r2SCAN meta-GGA run on LiGa2 (#225), in the unit cell of AuGa2 finished: resistivity times mean free path, ρλ (mean over directions) = 7.559 10⁻¹⁶ Ω m²
r2SCAN meta-GGA run on HfNbN (#156) finished: resistivity times mean free path, ρλ (mean over directions) = 29.90 10⁻¹⁶ Ω m², resistivity times mean free path, ρλ (in the basal plane) = 32.60 10⁻¹⁶ Ω m², resistivity times mean free path, ρλ (along c) = 25.64 10⁻¹⁶ Ω m², Poisson's ratio (Hill average) = 0.270, longitudinal speed of sound in a polycrystal = 5.964 km/s, transverse speed of sound in a polycrystal = 3.348 km/s
DFT (PBEsol) run on AlRu (P63/mmc) finished: resistivity times mean free path, ρλ (mean over directions) = 7.586 10⁻¹⁶ Ω m², resistivity times mean free path, ρλ (in the basal plane) = 11.56 10⁻¹⁶ Ω m², resistivity times mean free path, ρλ (along c) = 4.496 10⁻¹⁶ Ω m², Poisson's ratio (Hill average) = 0.278, longitudinal speed of sound in a polycrystal = 6.734 km/s, transverse speed of sound in a polycrystal = 3.735 km/s [measured: AlRu (Pm-3m): Poisson's ratio 0.28 (polycrystal, experimental column of Table 8)]
r2SCAN meta-GGA run on AgCuSn2 (#164) finished: resistivity times mean free path, ρλ (mean over directions) = 10.10 10⁻¹⁶ Ω m², resistivity times mean free path, ρλ (in the basal plane) = 8.857 10⁻¹⁶ Ω m², resistivity times mean free path, ρλ (along c) = 14.05 10⁻¹⁶ Ω m², Poisson's ratio (Hill average) = 0.326, longitudinal speed of sound in a polycrystal = 3.753 km/s, transverse speed of sound in a polycrystal = 1.906 km/s
r2SCAN meta-GGA run on TiIr3 (#139) finished: resistivity times mean free path, ρλ (mean over directions) = 9.225 10⁻¹⁶ Ω m², resistivity times mean free path, ρλ (in the basal plane) = 9.475 10⁻¹⁶ Ω m², resistivity times mean free path, ρλ (along c) = 8.761 10⁻¹⁶ Ω m², Poisson's ratio (Hill average) = 0.253, longitudinal speed of sound in a polycrystal = 5.577 km/s, transverse speed of sound in a polycrystal = 3.207 km/s
r2SCAN meta-GGA run on PdCuSn2 (#164) finished: resistivity times mean free path, ρλ (mean over directions) = 10.42 10⁻¹⁶ Ω m², resistivity times mean free path, ρλ (in the basal plane) = 9.502 10⁻¹⁶ Ω m², resistivity times mean free path, ρλ (along c) = 12.92 10⁻¹⁶ Ω m², Poisson's ratio (Hill average) = 0.347, longitudinal speed of sound in a polycrystal = 4.128 km/s, transverse speed of sound in a polycrystal = 2.000 km/s
DFT (PBEsol) run on TaNbCN (#156) finished: resistivity times mean free path, ρλ (mean over directions) = 9.754 10⁻¹⁶ Ω m², resistivity times mean free path, ρλ (in the basal plane) = 8.519 10⁻¹⁶ Ω m², resistivity times mean free path, ρλ (along c) = 13.74 10⁻¹⁶ Ω m², Poisson's ratio (Hill average) = 0.230, longitudinal speed of sound in a polycrystal = 7.306 km/s, transverse speed of sound in a polycrystal = 4.326 km/s
DFT (PBEsol) run on HfNbC2 (P4/mmm) finished: resistivity times mean free path, ρλ (mean over directions) = 9.954 10⁻¹⁶ Ω m², resistivity times mean free path, ρλ (in the basal plane) = 10.50 10⁻¹⁶ Ω m², resistivity times mean free path, ρλ (along c) = 9.011 10⁻¹⁶ Ω m², Poisson's ratio (Hill average) = 0.202, longitudinal speed of sound in a polycrystal = 7.318 km/s, transverse speed of sound in a polycrystal = 4.474 km/s